{"formula": "AgAl3Y3", "sg": "C2/m, no. 12", "xc": "r2SCAN meta-GGA", "volume [Å³ per atom]": 24}
{"formula": "zinc diarsenide", "sg": "P21/c, no. 14", "xc": "r2SCAN meta-GGA", "volume [Å³ per atom]": 23, "measured": "volume 23.29 Å³/atom (diffraction)"}
{"formula": "AgZn2InS4", "sg": "I-4", "xc": "r2SCAN meta-GGA", "volume [Å³ per atom]": 22}
{"formula": "ZnIn2Te4", "sg": "P2/m", "xc": "r2SCAN+rVV10", "volume [Å³ per atom]": 33}
{"formula": "orthorhombic-I ZrO2", "sg": "Pbca", "xc": "r2SCAN+rVV10", "volume [Å³ per atom]": 11, "measured": "ZrO2 (P21/c): volume 11.70 Å³/atom (diffraction)"}
{"formula": "ZnPtO3", "sg": "R-3", "xc": "r2SCAN meta-GGA", "volume [Å³ per atom]": 11}
{"formula": "CuSb", "sg": "P63/mmc, no. 194", "xc": "rev-vdW-DF2", "volume [Å³ per atom]": 20}
{"formula": "YCoCu", "sg": "Imma", "xc": "r2SCAN meta-GGA", "volume [Å³ per atom]": 16}
{"formula": "Ho2In6PdTl2", "sg": "P4/mmm, no. 123", "xc": "r2SCAN meta-GGA", "volume [Å³ per atom]": 24}
{"formula": "Tb7Cu2Te2", "sg": "Imm2", "xc": "HSE06 hybrid DFT", "volume [Å³ per atom]": 28}
{"formula": "BiInO2", "sg": "P63/mmc", "xc": "r2SCAN+rVV10", "volume [Å³ per atom]": 17}
{"formula": "Ir4NaSb12", "sg": "Im-3, no. 204", "xc": "r2SCAN meta-GGA", "volume [Å³ per atom]": 24}
{"formula": "1T-HfTe2", "sg": "P-3m1", "xc": "rev-vdW-DF2", "volume [Å³ per atom]": 30}
{"formula": "AlNi4", "sg": "I4/m, no. 87", "xc": "r2SCAN meta-GGA", "volume [Å³ per atom]": 11}
{"formula": "MnVO4", "sg": "Pnma", "xc": "r2SCAN+U", "volume [Å³ per atom]": 12}
{"formula": "InMg2O6Sb", "sg": "R3, no. 146", "xc": "r2SCAN meta-GGA", "volume [Å³ per atom]": 11}
{"formula": "Al3Ni4Ta", "sg": "R-3m, no. 166", "xc": "r2SCAN+rVV10", "volume [Å³ per atom]": 12}
{"formula": "As2Ni5Sn", "sg": "I4/mmm, no. 139", "xc": "r2SCAN+rVV10", "volume [Å³ per atom]": 15}
{"formula": "BiInO4", "sg": "Cmmm", "xc": "HSE06 hybrid DFT", "volume [Å³ per atom]": 13}
{"formula": "GeS5Sc5", "sg": "C2/m, no. 12", "xc": "r2SCAN meta-GGA", "volume [Å³ per atom]": 20}
{"formula": "Hg3SbI2Cl", "sg": "Pm", "xc": "r2SCAN+rVV10", "volume [Å³ per atom]": 35}
{"formula": "Ag2CuSbSe4", "sg": "I-4", "xc": "r2SCAN meta-GGA", "volume [Å³ per atom]": 26}
{"formula": "Ba(N3)Cl", "sg": "P21/m", "xc": "r2SCANh", "volume [Å³ per atom]": 19}
{"formula": "coesite (silica)", "xc": "r2SCAN+rVV10", "volume [Å³ per atom]": 11, "measured": "volume 11.39 Å³/atom (diffraction)"}